Simulation summary

Formula, Space group, Case, Functional, Remark, Theoretical energy gap [eV], measured
Al2InP2As, -, "slab cut parallel to the (100) plane, about 8 Å thick (on the ordered crystal's own axes)", sX-LDA, -, 1.53, -
SnZr2Mg(100), #139, 4.3 Å film, hybrid DFT (HSE06), -, 0.00, -
ZnCdSe2(100), #31, 8.2 Å film, hybrid DFT (HSE06), -, 2.71, "bulk ZnCdSe2 (alloy, F-43m): band gap 2.1 eV (experimental value quoted from Adachi's 2009 compilation)"
Pd8Zr, #71, -, HSE12s, -, 0.00, -
lithium aluminum telluride(110), #122, 11.2 Å film, hybrid DFT (HSE06), -, 2.89, -
NbY4N5, #79, -, hybrid DFT (HSE06), -, 0.00, -
Sn6InRh4, #121, -, hybrid DFT (HSE06), -, 0.00, -
Al4RuCo5WTi, #47, -, BEEF-vdW, -, 0.00, -
Al2CuNi3Hf2(11-20), #156, 4.1 Å film, hybrid DFT (HSE06), -, 0.00, -
InIrY2(110), #123, 7.3 Å film, hybrid DFT (HSE06), -, 0.00, -
Bi2Au2O2SeS, #74, -, hybrid DFT (HSE06), -, 0.26, -
GaInS2, #11, -, HISS, -, 1.68, -
PtKRbTe2, #44, -, mBJ, -, 1.38, -
Bi3Sb3S2Te7, P1, "sheet, 1 layer", DFT-LDA, -, 0.89, -
Sn2Pt(010), #14, 9.9 Å film, hybrid DFT (HSE06), -, 0.00, -
CuCsAs(010), #12, 4.1 Å film, DFT (r2SCAN), -, 0.26, -
ZnCdSb2Te4Cl2, C2/m, -, hybrid DFT (HSE06), -, 1.41, -
ScRhSi3, Cmmm, -, hybrid DFT (HSE06), -, 0.00, -
In2Hf4BN(10-10), #164, 14.4 Å film, optB88-vdW, -, 0.00, -
GaMg2, #189, -, DFT (PBEsol), -, 0.00, -
TiTa4C4, I4/m, -, HISS+SOC, -, 0.00, -
CdPb2SeTe2(11-20), #156, 8.7 Å film, hybrid DFT (HSE06), -, 1.53, -
BeZn4S5, I-4m2, -, DFT (r2SCAN), -, 3.20, -
Ag3Sc2Mg2, #166, -, HSE12s, -, 0.00, -
AuCu3-type Tl3Yb, -, -, r²SCAN+rVV10, 4f levels left out, 0.00, -
strontium hexafluorotitanate(11-20), #166, 7.2 Å film, hybrid DFT (HSE06), -, 7.08, -
YLiS2(101), #141, 9.7 Å film, HISS, -, 3.84, -
TiS2I2, #12, "nanosheet, 2 layers", HSE12s, -, 1.72, -
Mo3Ti5(110), #123, 11.2 Å film, hybrid DFT (HSE06), -, 0.00, "bulk Ti0.625Mo0.375 (alloy, bcc, Im-3m): band gap 0 eV (a metal, no gap)"
Bi3In2Ca2(001), #12, 10.5 Å film, HSE03, -, 0.00, -
Al5Ni2Ti(100), #139, 7.8 Å film, HSE12s, -, 0.00, -
CuPd2Hf(100), #139, 5.9 Å film, HISS+SOC, -, 0.00, -